Computed values

Task: estimate the DFT-r2SCAN result for PdBaAs₂ (space group Cmcm, orthorhombic).
Answer: theoretical energy gap 0.0 eV

Task: estimate the DFT-HSE06 result for AuScS2 (space group R-3m).
Answer: theoretical energy gap 2.1 eV

Q: What does DFT-HSE06 give for WNa₃N₃ (space group Cc, monoclinic)?
A: The theoretical energy gap is 2.9 eV.

Q: What does DFT-HSE06 give for Sr₂AsBr (space group R-3m, rhombohedral)?
A: The theoretical energy gap is 2.1 eV.

In experiments on LaOS (Cmce), the band gap is 2.56 eV (powder, diffuse reflectance).
Q: What does DD-r2SCANH with spin-orbit coupling give for LaOS (space group Cmce, orthorhombic)?
A: The theoretical energy gap is 3.0 eV.

Task: estimate the DFT-r2SCAN result for Cu₄Tl₅S₄ (space group I4/m, tetragonal).
Answer: theoretical energy gap 0.0 eV

Task: estimate the DFT-HSE06 result for CdMg₂S₃ (space group Cmc2₁, orthorhombic).
Answer: theoretical energy gap 3.7 eV

Task: estimate the DFT-HSE06 result for TlRbO₂ (space group R-3m, rhombohedral).
Answer: theoretical energy gap 2.0 eV

Q: What does DFT-r2SCAN give for Dy2Cr2Fe12Al3 (space group R-3m) (remark: 4f levels left out)?
A: The theoretical energy gap is 0.0 eV.

Task: estimate the G0W0 with spin-orbit coupling result for Al₂MgGeN₄ (space group Pmn2₁, orthorhombic).
Answer: theoretical energy gap 5.5 eV

Task: estimate the DFT-r2SCAN result for Bi₂PbS₄ (space group Pnma, orthorhombic).
Answer: theoretical energy gap 1.3 eV

Q: What does HSEsol give for Cs₂Te₃ (space group Cmc2₁, orthorhombic)?
A: The theoretical energy gap is 1.2 eV.